NbWMo2 in Fm-3m | r2SCAN | D(E) averaged from about 0.2 eV below to about 0.2 eV above EF: 0.466 states/eV per atom | shear modulus (VRH average): 117.5 GPa | VRH Young's modulus: 306.5 GPa | c11: 475.7 GPa | c12: 154.4 GPa | c44: 95.11 GPa
fluorite-type nickel disilicide, under +4.5% shear between [001] and [110] | PBE | D(E) averaged from about 0.2 eV below to about 0.2 eV above EF: 0.309 states/eV per atom | average electron speed at the Fermi level: 6.523 10⁵ m/s | direction-averaged Drude plasma frequency: 5.708 eV | ρ × λ (directional average): 12.06 10⁻¹⁶ Ω m² | E(ε) − E(0): 5.592 meV atom⁻¹ | τ: 3.206 GPa; vs measured: unstrained NiSi2 (Fm-3m): plasma energy 4.6 eV
A15 Ta3Sb | PBEsol | D(E) averaged from about 0.2 eV below to about 0.2 eV above EF: 0.345 states/eV per atom | shear modulus (VRH average): 91.79 GPa | VRH Young's modulus: 239.4 GPa | c11: 384.4 GPa | c12: 113.5 GPa | c44: 70.41 GPa
Heusler HfNi2Al in Fm-3m | PBEsol | D(E) averaged from about 0.2 eV below to about 0.2 eV above EF: 0.711 states/eV per atom | average electron speed at the Fermi level: 3.928 10⁵ m/s | shear modulus (VRH average): 52.71 GPa | VRH Young's modulus: 143.7 GPa | c11: 237.5 GPa | c12: 143.1 GPa
TaW2 in I4/mmm | r2SCAN | D(E) averaged from about 0.2 eV below to about 0.2 eV above EF: 0.381 states/eV per atom | average electron speed at the Fermi level: 7.883 10⁵ m/s | direction-averaged Drude plasma frequency: 6.589 eV | ħω_p,ab: 6.802 eV | c-axis Drude plasma frequency: 6.141 eV | ρ × λ (directional average): 10.20 10⁻¹⁶ Ω m²
WC-type molybdenum monophosphide, ε_[0001] = +1.6%, uniaxial | AM05 | D(E) averaged from about 0.2 eV below to about 0.2 eV above EF: 0.370 states/eV per atom | average electron speed at the Fermi level: 6.498 10⁵ m/s | direction-averaged Drude plasma frequency: 5.632 eV | ħω_p,ab: 5.286 eV | c-axis Drude plasma frequency: 6.266 eV | ρ × λ (directional average): 11.00 10⁻¹⁶ Ω m²
CsCl-type MgLa, ε_[001] = -1%, uniaxial | PBEsol | D(E) averaged from about 0.2 eV below to about 0.2 eV above EF: 0.986 states/eV per atom | average electron speed at the Fermi level: 3.730 10⁵ m/s | direction-averaged Drude plasma frequency: 3.816 eV | ħω_p,ab: 3.834 eV | c-axis Drude plasma frequency: 3.779 eV | ρ × λ (directional average): 14.31 10⁻¹⁶ Ω m²
Hf2NbC2N in I4mm, on the lattice of Hf2ZrC2N | PBEsol | D(E) averaged from about 0.2 eV below to about 0.2 eV above EF: 0.306 states/eV per atom
NbTi3N4 in Cmmm, constrained to the HfTi3N4 lattice | r2SCAN | D(E) averaged from about 0.2 eV below to about 0.2 eV above EF: 0.438 states/eV per atom
HfTaCN in P3m1 | PBEsol | D(E) averaged from about 0.2 eV below to about 0.2 eV above EF: 0.198 states/eV per atom | average electron speed at the Fermi level: 5.041 10⁵ m/s | direction-averaged Drude plasma frequency: 3.890 eV | ħω_p,ab: 3.176 eV | c-axis Drude plasma frequency: 5.023 eV | ρ × λ (directional average): 19.33 10⁻¹⁶ Ω m²
TiNbMoAl in F-43m | LDA (remark: doubtful) | D(E) averaged from about 0.2 eV below to about 0.2 eV above EF: 0.384 states/eV per atom
TiRu2Ga in P4/mmm | PBEsol | D(E) averaged from about 0.2 eV below to about 0.2 eV above EF: 0.605 states/eV per atom | average electron speed at the Fermi level: 3.953 10⁵ m/s | shear modulus (VRH average): 99.34 GPa | VRH Young's modulus: 261.1 GPa | c11: 352.3 GPa | c12: 179.0 GPa
Ni2In-type dimagnesium stannide in P63/mmc | PBEsol | D(E) averaged from about 0.2 eV below to about 0.2 eV above EF: 0.343 states/eV per atom
α-ditantalum carbide, biaxial ε∥ = -3.6%, (0001) plane | r2SCAN | D(E) averaged from about 0.2 eV below to about 0.2 eV above EF: 0.207 states/eV per atom | direction-averaged Drude plasma frequency: 3.932 eV | ħω_p,ab: 3.934 eV | c-axis Drude plasma frequency: 3.929 eV | ρ × λ (directional average): 21.34 10⁻¹⁶ Ω m² | in-plane ρ0 × λ (⊥ c): 21.22 10⁻¹⁶ Ω m²
CsCl-type ruthenium monoaluminide, under 10 GPa | PBEsol | D(E) averaged from about 0.2 eV below to about 0.2 eV above EF: 0.733 states/eV per atom | average electron speed at the Fermi level: 5.953 10⁵ m/s | direction-averaged Drude plasma frequency: 8.147 eV | ρ × λ (directional average): 5.378 10⁻¹⁶ Ω m²
Ti2NbCN2 in I4mm | AM05 | D(E) averaged from about 0.2 eV below to about 0.2 eV above EF: 0.310 states/eV per atom
WTaN2 in P3m1, on the lattice of WMoN2 | r2SCAN+rVV10+SOC | D(E) averaged from about 0.2 eV below to about 0.2 eV above EF: 0.696 states/eV per atom | average electron speed at the Fermi level: 2.670 10⁵ m/s
SrIn4 in I4/mmm | revPBE+SOC | D(E) averaged from about 0.2 eV below to about 0.2 eV above EF: 0.286 states/eV per atom
CaCu2Si2 in I4/mmm | r2SCAN | D(E) averaged from about 0.2 eV below to about 0.2 eV above EF: 0.291 states/eV per atom | direction-averaged Drude plasma frequency: 5.941 eV | ħω_p,ab: 5.590 eV | c-axis Drude plasma frequency: 6.588 eV | ρ × λ (directional average): 12.23 10⁻¹⁶ Ω m² | in-plane ρ0 × λ (⊥ c): 13.86 10⁻¹⁶ Ω m²
Ag in Fm-3m, +1.5% shear strain between [001] and [110] | r2SCAN (remark: doubtful) | D(E) averaged from about 0.2 eV below to about 0.2 eV above EF: 0.258 states/eV per atom | E(ε) − E(0): 0.149 meV atom⁻¹
Cu3Au-type HfRh3, biaxial ε∥ = -2.4%, (001) plane | r2SCAN | D(E) averaged from about 0.2 eV below to about 0.2 eV above EF: 0.803 states/eV per atom | average electron speed at the Fermi level: 4.668 10⁵ m/s | direction-averaged Drude plasma frequency: 6.228 eV | ħω_p,ab: 6.317 eV | c-axis Drude plasma frequency: 6.044 eV | ρ × λ (directional average): 7.280 10⁻¹⁶ Ω m²
TaIrCo2 in P4/mmm | PBE | D(E) averaged from about 0.2 eV below to about 0.2 eV above EF: 0.787 states/eV per atom | average electron speed at the Fermi level: 3.107 10⁵ m/s
PtCu in Pmmn | WC | D(E) averaged from about 0.2 eV below to about 0.2 eV above EF: 0.812 states/eV per atom | average electron speed at the Fermi level: 3.688 10⁵ m/s
TaNbC in P3m1 | r2SCAN | D(E) averaged from about 0.2 eV below to about 0.2 eV above EF: 0.244 states/eV per atom | average electron speed at the Fermi level: 4.095 10⁵ m/s